Simulation summary

trigonal MgSnN2 [P3m1, no. 156] was studied in SCAN, where its calculated bandgap energy equals 0.0 eV. When MgSnN2 (alloy, Fm-3m) is measured, the band gap is 2.3 eV. In3AlN4 [Pm] (-2.25% uniaxial strain along [010], other dimensions held) was studied in HSE06@PBE, where its calculated bandgap energy equals 1.2 eV. Within PBE0@PBE, beta-Si3N4 [P63/m] is found to have a calculated bandgap energy of 6.4 eV. In the lab, Si3N4 (amorphous) shows a band gap of 5.0 eV (stoichiometric). hexagonal NbP [P63/mmc, no. 194] (initial structure: wurtzite) was studied in PBE, where its calculated bandgap energy equals 0.0 eV. Experiment gives NbP (I41md) a band gap of 0 eV (a metal, no gap). Within HSE06@PBE, tetragonal BaMg3Al2Nb2O12 [I4mm, no. 107] is found to have a calculated bandgap energy of 3.0 eV. wurtzite ZnTe [P63mc, no. 186] (biaxially strained by +2.4% in the (0001) plane, cell otherwise fixed) was studied in HSE06, where its calculated bandgap energy equals 1.6 eV. In the lab, ZnTe (P63mc) shows a band gap of 2.3 eV (nanostructure, micro-photoluminescence of single nanowires at room temperature). orthorhombic CuAlCl4 [Cmmm, no. 65] was studied in PBE, where its calculated bandgap energy equals 1.3 eV. Experimentally, CuAlCl4 (P-42c) has an optical gap of 4.39 eV (powder, diffuse reflectance). monoclinic Hf3TiNb2N6 [C2/m, no. 12] (uniaxial strain ε = +3% along [001]) was studied in PBE, where its calculated bandgap energy equals 0.0 eV. Within rSCAN, Co2NiPt [I4/mmm] is found to have a calculated bandgap energy of 0.0 eV. trigonal K3Sb2Cl9 [P321, no. 150] was studied in HSE06@PBE, where its calculated bandgap energy equals 3.2 eV. Within HSE06, trigonal PbCdS2 [P3m1, no. 156] (at a pressure of 0.5 GPa) is found to have a calculated bandgap energy of 1.9 eV. Within HSE06@PBE, monoclinic K4AgAuBi2 [C2/m, no. 12] (-0.5% (100) biaxial strain) is found to have a calculated bandgap energy of 1.4 eV.